* ceria (CeO2) (space group Fm-3m): rev-vdW-DF2 shear modulus (Hill average) 65.45 GPa, Young's modulus (Hill average) 174.2 GPa, elastic constant C11 322.6 GPa, elastic constant C12 96.30 GPa, elastic constant C44 44.60 GPa, Poisson's ratio (Hill average) 0.331; vs measured: shear modulus = 82.7 GPa (cubic fluorite, ceramic, ultrasonic shear sound speed and XRD density), Young's modulus = 200 GPa (ceramic, 297 K), C11 = 403 GPa (fluorite, single crystal, 298 K), C12 = 105 GPa (Brillouin scattering), C44 = 60 GPa (Brillouin scattering), Poisson's ratio = 0.3 (fluorite, 298 K)
* tetragonal AlTiW2Ta4 (space group P4/mmm), m/n superlattice, m = 1, n = 1: PET-OMat-S (machine-learned potential) shear modulus (Hill average) 58.93 GPa, Young's modulus (Hill average) 159.8 GPa, elastic constant C11 262.5 GPa, elastic constant C12 155.3 GPa, elastic constant C13 146.7 GPa, elastic constant C33 239.6 GPa
* 3C-germanium carbide: DFT-r2SCAN hole mass (harmonic mean over directions) 0.327 m_e
* orthorhombic AlRbS2 (space group Ama2): DFT-PBEsol electron effective mass 0.36 electron masses
* trigonal InAu3Cu3Ag (space group P3m1), m/n superlattice, m = 2, n = 2: TM (remark: doubtful: the k-mesh, or the interpolation on it, may be too coarse) density of states within about 0.4 eV of the Fermi level 0.291 states/eV per atom
* In2SeS (space group P2/m), 1 + 1 superlattice: PBEsol+D3(BJ) electron effective mass 0.28 electron masses
* monoclinic BiK2SbS2Te2 (space group Pm), m/n superlattice, m = 1, n = 1: DFT-r2SCAN (remark: doubtful) hole mass (harmonic mean over directions) 0.978 m_e
* L12 Pt3Pb (space group Pm-3m): DFT-PBEsol calculated band gap 0.0 eV
* BeHgSiGeAs4 (space group I-4), 3 + 3 superlattice: MACE-MPA-0 (machine-learned potential) volume 23 Å³ per atom
* monoclinic WMoSiGe3 (space group Cm), m/n superlattice, m = 2, n = 2: PET-MAD-S 1.6 (machine-learned potential) volume 15 Å³ per atom
* tetragonal GaPd2SrSi (space group P4/nmm): SevenNet-0 (machine-learned potential) elastic constant C44 22.82 GPa, Poisson's ratio (Hill average) 0.397, longitudinal speed of sound in a polycrystal 4.032 km/s, transverse speed of sound in a polycrystal 1.668 km/s, elastic Debye temperature 208.7 K
* zircon-type scandium phosphate (space group I4_1/amd): HSE06+BSE binding energy of the lowest direct exciton 1.106 eV, energy of the lowest bright exciton 5.894 eV, refractive index at 589 nm with excitons 1.932